DFT results

When Tl2AgGdI6 (space group P-3, trigonal) is calculated with r2SCAN+rVV10 shifted to the HSE06 gap, the zero-frequency electronic refractive index is 2.16, the electronic contribution to the dielectric constant is 4.67, the n at 589 nm is 2.25, the static electronic birefringence is 0.041, the birefringence at a wavelength of 589 nm is 0.053 and the Abbe value is 17.
When LiTl3Zr3S8 (space group R-3m, rhombohedral) is calculated with r2SCAN shifted to the HSE06 gap, the zero-frequency electronic refractive index is 2.86, the electronic contribution to the dielectric constant is 8.18, the n at 589 nm is 3.16, the static electronic birefringence is 0.015, the birefringence at a wavelength of 589 nm is 0.277 and the direct absorption edge (α = 1 μm⁻¹) is 1.66 eV.
We ran r2SCAN shifted to the HSE06 gap with spin–orbit coupling on BiHgTeI (space group P3m1) and found that its zero-frequency electronic refractive index is 3.54, its electronic contribution to the dielectric constant is 12.5, its n at 589 nm is 3.92, its static electronic birefringence is 0.151, its birefringence at a wavelength of 589 nm is 0.452 and its direct absorption edge (α = 1 μm⁻¹) is 0.60 eV.
We ran r2SCAN+U shifted to the HSE06 gap on ZnMoF6 (space group C2/m, monoclinic) and found that its zero-frequency electronic refractive index is 1.57, its electronic contribution to the dielectric constant is 2.48, its n at 589 nm is 1.59, its static electronic birefringence is 0.048, its birefringence at a wavelength of 589 nm is 0.055 and its direct absorption edge (α = 1 μm⁻¹) is 4.96 eV.
When RbGaSiO4 (space group P31c, trigonal) is calculated with r2SCAN shifted to the HSE06 gap, the zero-frequency electronic refractive index is 1.58, the electronic contribution to the dielectric constant is 2.49, the n at 589 nm is 1.59, the static electronic birefringence is 0.014, the birefringence at a wavelength of 589 nm is 0.015 and the Abbe value is 68. In experiments on RbGaSiO4 (phase not stated), the refractive index is 1.576 (at 589 nm).
We ran r2SCAN+U shifted to the HSE06 gap on CaBiNiO5 (space group P21/c, monoclinic) and found that its zero-frequency electronic refractive index is 2.06, its electronic contribution to the dielectric constant is 4.26, its n at 589 nm is 2.19, its static electronic birefringence is 0.156, its birefringence at a wavelength of 589 nm is 0.202 and its direct absorption edge (α = 1 μm⁻¹) is 2.63 eV.
We ran r2SCAN+rVV10 shifted to the HSE06 gap on RbPbIBr2 (space group P4/mbm, tetragonal) and found that its zero-frequency electronic refractive index is 2.13, its electronic contribution to the dielectric constant is 4.55, its n at 589 nm is 2.38, its static electronic birefringence is 0.261, its birefringence at a wavelength of 589 nm is 0.590 and its direct absorption edge (α = 1 μm⁻¹) is 2.19 eV.
We ran r2SCAN+rVV10 shifted to the HSE06 gap on K3CrPu2Se6 (space group C2/m, monoclinic) and found that its zero-frequency electronic refractive index is 2.51, its electronic contribution to the dielectric constant is 6.28, its n at 589 nm is 2.55, its static electronic birefringence is 0.413, its birefringence at a wavelength of 589 nm is 0.512 and its direct absorption edge (α = 1 μm⁻¹) is 1.47 eV.
We ran r2SCAN shifted to the HSE06 gap with spin–orbit coupling on CsK2Bi2Br9 (space group P321, trigonal) and found that its zero-frequency electronic refractive index is 2.12, its electronic contribution to the dielectric constant is 4.47, its n at 589 nm is 2.39, its static electronic birefringence is 0.026, its birefringence at a wavelength of 589 nm is 0.052 and its direct absorption edge (α = 1 μm⁻¹) is 2.35 eV.
When C9H13Cl2N3O (space group P-1, triclinic) is calculated with r2SCAN+rVV10 shifted to the HSE06 gap, the zero-frequency electronic refractive index is 1.84, the electronic contribution to the dielectric constant is 3.38, the n at 589 nm is 1.92, the static electronic birefringence is 0.406, the birefringence at a wavelength of 589 nm is 0.479 and the Abbe value is 12.
We ran r2SCAN+rVV10 shifted to the HSE06 gap on LaYO2I2 (space group P4mm, tetragonal) and found that its zero-frequency electronic refractive index is 2.10, its electronic contribution to the dielectric constant is 4.42, its n at 589 nm is 2.16, its static electronic birefringence is 0.094, its birefringence at a wavelength of 589 nm is 0.104 and its Abbe value is 27.
We ran r2SCAN shifted to the HSE06 gap on Rb4U3O8(AsO4)2 (space group P21/m) and found that its zero-frequency electronic refractive index is 1.80, its electronic contribution to the dielectric constant is 3.22, its n at 589 nm is 1.83, its static electronic birefringence is 0.057, its birefringence at a wavelength of 589 nm is 0.039 and its Abbe value is 27.
We ran r2SCAN shifted to the HSE06 gap on Na2AgRuF8 (space group Cmmm, orthorhombic) and found that its zero-frequency electronic refractive index is 2.22, its electronic contribution to the dielectric constant is 4.91, its n at 589 nm is 1.54, its static electronic birefringence is 1.505, its birefringence at a wavelength of 589 nm is 2.956 and its direct absorption edge (α = 1 μm⁻¹) is 1.39 eV.
We ran r2SCAN shifted to the HSE06 gap on Ca3SeS2 (space group P-3m1, trigonal) and found that its zero-frequency electronic refractive index is 2.16, its electronic contribution to the dielectric constant is 4.69, its n at 589 nm is 2.25, its static electronic birefringence is 0.001, its birefringence at a wavelength of 589 nm is 0.001 and its Abbe value is 18.
We ran r2SCAN shifted to the HSE06 gap on SrRhF5 (space group C2/c) and found that its zero-frequency electronic refractive index is 1.58, its electronic contribution to the dielectric constant is 2.50, its n at 589 nm is 1.61, its static electronic birefringence is 0.100, its birefringence at a wavelength of 589 nm is 0.149 and its Abbe value is 21.
We ran r2SCAN+rVV10 shifted to the HSE06 gap on tetragonal TlInSe2 (space group I4/mcm, tetragonal) and found that its zero-frequency electronic refractive index is 2.93, its electronic contribution to the dielectric constant is 8.58, its n at 589 nm is 3.39, its static electronic birefringence is 0.115, its birefringence at a wavelength of 589 nm is 0.005 and its direct absorption edge (α = 1 μm⁻¹) is 2.26 eV. Measurements on it find a refractive index of 3.26 (at 1150 nm, along c, Sellmeier fit to earlier ellipsometry data).